Calculated properties

| crystal | symmetry | case | measured | theory | computed bandgap energy [eV] |
|---|---|---|---|---|---|
| BiSbSeTe<sub>2</sub> | C2/m, no. 12 | 2D slab, layer count 1 | - | PBE+D3 | 0.7 |
| ordered MoSe<sub>0.5</sub>S<sub>1.5</sub> | Cm, no. 8 | 2D slab, layer count 1 | MoSe0.5S1.5 (alloy, P63/mmc): optical gap 1.79 eV (1 layer, photoluminescence) | PBE0@PBE | 2.9 |
| MnCoGe<sub>2</sub>(100) slab | C2/m, no. 12 | t<sub>film</sub> = 5.5 Å | - | DFT (LDA) | 0.0 |
| beta-tritin tetranitride | - | - | Sn3N4 (γ, spinel, Fd-3m): band gap 1.6 eV (direct, approximate) | BLYP | 0.2 |
| pyrite-type platinum diphosphide | - | - | - | HSE06@PBE | 1.7 |
| Na3HF2 | C2/m | - | - | HSE06@PBE | 5.3 |
| CoFe(001) slab | P2/c, no. 13 | t<sub>film</sub> = 8.0 Å | bulk CoFe (phase not stated): band gap 0 eV (metallic, no gap) | DFT (r2SCAN) | 0.0 |
| molybdenum(IV) sulfide (MoS<sub>2</sub>) | - | 2D slab | - | HSE06@PBE | 2.2 |
| TiW<sub>3</sub> | Fm-3m, no. 225 | - | - | DFT-PBEsol | 0.0 |
| B<sub>4</sub>N<sub>3</sub>P | R-3m, no. 166 | - | - | PBE+D3(BJ) | 2.4 |
| Si<sub>2</sub>GeO<sub>6</sub> | C222, no. 21 | - | - | DFT (r2SCAN) | 5.1 |
| YNbO4 | P2/c | (001) surface, 5.3 Å film | bulk YNbO4 (C2/c): band gap 4.1 eV | HSE06@PBE | 6.0 |
| Al<sub>5</sub>GaAs<sub>6</sub> | P31m, no. 157 | - | - | AM05 | 1.4 |
| Ge<sub>4</sub>STe<sub>2</sub>Se | Pm, no. 6 | - | - | HSE06@PBE | 1.2 |
| ordered Zr<sub>0.5</sub>Ti<sub>0.5</sub>O<sub>2</sub>(100) slab | C2/m, no. 12 | t<sub>film</sub> = 5.1 Å | bulk Zr0.5Ti0.5O2 (alloy, Pbcn): band gap 3.65 eV (diffuse reflectance at room temperature) | DFT-PBEsol | 2.2 |
| beta-YDS(110) slab | C2/m, no. 12 | t<sub>film</sub> = 16.3 Å | - | HSE06@PBE | 5.9 |
| rhombohedral chromic chloride | R-3, no. 148 | - | optical gap 1.76 eV (single crystal, low-temperature absorbance) | hybrid DFT (HSE06) | 3.8 |
| fcc lanthanum metal(001) slab | Fm-3m, no. 225 | t<sub>film</sub> = 5.1 Å | bulk La (Fm-3m): band gap 0 eV (a metal, no gap) | DFT (LDA) | 0.0 |
| B<sub>6</sub>As<sub>2</sub>PSb<sub>3</sub> | P31m, no. 157 | - | - | hybrid DFT (HSE06) | 1.1 |
| In<sub>2</sub>GaAs<sub>3</sub>(100) slab | I-4m2, no. 119 | t<sub>film</sub> = 8.4 Å | - | HSE03 | 1.4 |
| Bi<sub>3</sub>Sb<sub>2</sub>AsSe<sub>3</sub>Te<sub>6</sub> | - | 2D slab | - | DFT (r2SCAN) | 0.9 |
| TiNbAlC(11-20) slab | P-3m1, no. 164 | t<sub>film</sub> = 6.1 Å | - | DFT (r2SCAN) | 0.0 |
| Ge<sub>4</sub>H | - | 2D slab, F substituted for the outermost H atoms | - | DFT (LDA) | 0.0 |
| VPt<sub>3</sub>(111) slab | Pm-3m, no. 221 | t<sub>film</sub> = 6.7 Å | - | revPBE | 0.0 |
| SrCaTi<sub>2</sub>O<sub>6</sub>(100) slab | I-42m, no. 121 | t<sub>film</sub> = 5.4 Å | - | hybrid DFT (HSE06) | 4.9 |
| RuO2 | P42/mnm | (001) surface, 6.2 Å film | bulk RuO2 (rutile, P42/mnm): band gap 0 eV (metallic, no gap) | RPBE | 0.0 |
| Se | C2 | - | Se (P3121): band gap 1.8 eV (298 K) | hybrid DFT (HSE06) | 1.1 |
| ilmenite cadmium metastannate(0001) slab | - | t<sub>film</sub> = 5.0 Å | bulk CdSnO3 (ilmenite, R-3): band gap 3.07 eV | vdW-DF2 | 1.9 |
| β-trisilicon tetranitride(0001) slab | - | t<sub>film</sub> = 5.8 Å | bulk Si3N4 (cubic spinel, Fd-3m): band gap 4.8 eV (powder, soft X-ray absorption and emission spectroscopy) | PBE0@PBE | 4.5 |
| rubidium germanium trichloride (RbGeCl<sub>3</sub>) | P2<sub>1</sub>/m, no. 11 | - | optical gap 3.9 eV (powder, UV-visible absorption edge) | HSE06@PBE | 4.5 |
| 4H-stannic sulfide | - | - | band gap 2.22 eV (4-layer polytype, optical absorption) | hybrid DFT (HSE06) | 2.1 |
| rock-salt NaF | Fm-3m | - | band gap 11.6 eV (NaCl structure) | DFT-PBEsol | 6.2 |